Computed values

Compound  Symmetry  Theory  Result  experimental value
CaGdCuSe2S  Cmcm  HSE06  calculated minimum vertical gap between the valence and conduction bands 2.24 eV  -
CaMgSbI  R3̄m  HSE06  calculated minimum vertical gap between the valence and conduction bands 2.75 eV; calculated Eg (with SOC) 1.85 eV; calculated direct band gap with SOC 2.53 eV  -
Rb₃TlI₄  I4/mmm  HSE06  calculated minimum vertical gap between the valence and conduction bands 3.82 eV; calculated Eg (with SOC) 3.21 eV; calculated direct band gap with SOC 3.21 eV  -
MgAu(SeO₃)₂  C2/m  HSE06  calculated minimum vertical gap between the valence and conduction bands 2.34 eV; calculated Eg (with SOC) 2.24 eV  -
CsAgZnCl₄  P2₁/m  HSE06  calculated minimum vertical gap between the valence and conduction bands 4.57 eV; calculated Eg (with SOC) 4.53 eV  -
Ru2CrSn  Fm-3m  HSE06  calculated minimum vertical gap between the valence and conduction bands 0.20 eV  -
CdIn2Se4  I-42m  HSE06  calculated minimum vertical gap between the valence and conduction bands 1.73 eV; calculated Eg (with SOC) 1.59 eV; calculated direct band gap with SOC 1.59 eV  CdIn2Se4 (P-42m): band gap 1.55 eV (photocurrent spectral response in a photoelectrochemical cell); CdIn2Se4 (pseudocubic, P-42m): smallest direct gap 1.72 eV (300 K, optical)
CdGa₄Sb₄Se  R3m  HSE06  calculated minimum vertical gap between the valence and conduction bands 0.80 eV; calculated Eg (with SOC) 0.56 eV; calculated direct band gap with SOC 0.56 eV  -
Ba₂CmTiO₆  Fm3̄m  HSE06  calculated minimum vertical gap between the valence and conduction bands 1.36 eV  -
Cs₅H₃I₂  C2/m  HSE06  calculated minimum vertical gap between the valence and conduction bands 3.80 eV; calculated Eg (with SOC) 3.79 eV; calculated direct band gap with SOC 3.79 eV  -
CrS₆F₂  C2/m  HSE06  calculated minimum vertical gap between the valence and conduction bands 2.16 eV  -
AuF₂ (gold(II) fluoride)  Immm  HSE06  calculated minimum vertical gap between the valence and conduction bands 2.82 eV; calculated Eg (with SOC) 2.56 eV  -